formula	symmetry	system	theory	result	experiment
BaSb2O6	C2/m	-	r2SCAN meta-GGA	crystal density 5.451 g/cm3; mean nearest-neighbour distance 2.025 Å; unit-cell parameter a 10.01 Å; lattice parameter b 4.032 Å; c lattice constant 7.980 Å; cell angle beta (conventional cell) 115.6 degrees	-
Zr<sub>5</sub>Ni<sub>3</sub>	P4/mmm	-	DFT (PBEsol)	crystal density 7.517 g/cm3; mean nearest-neighbour distance 2.750 Å; unit-cell parameter a 3.170 Å; c lattice constant 13.90 Å; mean first-shell distance at the Zr site 3.013 Å	-
HfZrS<sub>2</sub>Se<sub>2</sub>	C2/m	-	r2SCAN+rVV10	crystal density 5.630 g/cm3; mean nearest-neighbour distance 2.594 Å; unit-cell parameter a 13.69 Å; lattice parameter b 3.703 Å; c lattice constant 6.424 Å; cell angle beta (conventional cell) 117.0 degrees	-
KLaSe<sub>2</sub>	R-3m	-	DFT (PBEsol)	crystal density 4.448 g/cm3; mean nearest-neighbour distance 3.080 Å; unit-cell parameter a 4.386 Å; c lattice constant 22.59 Å; avg. NN distance at the K site (6 neighbors) 3.329 Å	a = 4.405, c = 22.784 Å (powder X-ray diffraction)
Li<sub>2</sub>TlAsBr<sub>6</sub>	R-3	-	HSE06 hybrid DFT	crystal density 4.063 g/cm3; mean nearest-neighbour distance 2.734 Å; unit-cell parameter a 6.778 Å; c lattice constant 23.81 Å; avg. NN distance at the As site (6 neighbors) 2.651 Å	-
CaF2-type nickel disilicide	-	under uniaxial strain of +1% in the [110] direction	r2SCAN meta-GGA	crystal density 4.872 g/cm3; mean nearest-neighbour distance 2.331 Å; shortest bond length from Si to its first coordination sphere 2.331 Å; maximum first-shell bond length around silicon 2.337 Å; average strain perpendicular to the loading direction -0.374 %	unstrained NiSi2 (Fm-3m): density = 4.83 g/cm³
LaSnC	P4/nmm	-	r2SCAN meta-GGA	crystal density 6.167 g/cm3; mean nearest-neighbour distance 2.677 Å; unit-cell parameter a 3.946 Å; c lattice constant 9.326 Å; avg. NN distance at the C site (4 neighbors) 2.475 Å	-
Hf<sub>3</sub>P<sub>4</sub>	R-3m	-	DFT (PBEsol)	crystal density 9.091 g/cm3; mean nearest-neighbour distance 2.561 Å; unit-cell parameter a 3.723 Å; c lattice constant 30.10 Å; mean first-shell distance at the Hf site 2.613 Å	-